Calculated properties

When CoSi (P213) is measured, the work function is 4.87 eV (polycrystal). We ran WC on a (001)-oriented B20 CoSi surface (P213) (4.4 Å thin film) and found that its E_vac − E_F is 4.6 eV.

We ran PBEsol on Zn(Si) in Ti2SiGe (Pmmm) (substitution level 1/8) (remark: doubtful) and found that its substitutional energy is 0.6 eV.

When a sheet of Sb4Se5S is calculated with PBEsol, the electron affinity χ is 4.7 eV.

When Na2Ta2S5O (I4/mmm) is calculated with LDA, the calculated density is 4.975 g/cm3, the average nearest-neighbor distance is 2.413 Å, the a is 6.773 Å, the unit cell dimension c is 8.501 Å, the average distance from O to its 2 nearest neighbors is 1.932 Å and the average distance from S to its 2 nearest neighbors is 2.386 Å.

When MnFe2Co (P3m1) is calculated with MEAM (force field), the single-crystal elastic constant C44 is 42.77 GPa, the Voigt-Reuss-Hill Poisson ratio ν_VRH is 0.366, the polycrystalline longitudinal sound velocity is 5.519 km s⁻¹, the polycrystalline shear wave velocity is 2.535 km s⁻¹ and the Debye temperature from elastic wave velocities is 374.8 K.

We ran PBEsol on a (010)-oriented FeNiB surface (Ima2) (10.0 Å thin film) and found that its surface energy is 3.2 J m-2.

When a sheet of GeSb2Te4 (R3m) (2 layers) is calculated with HSE06 (remark: doubtful), the electron affinity χ is 5.3 eV.

In experiments on bulk FeC2N2S2 (C2/m), the band gap is 3.2 eV (powder, diffuse reflectance). When a sheet of FeC2N2S2 (C2/m) (2 layers) is calculated with rev-vdW-DF2, the computed bandgap is 0.0 eV.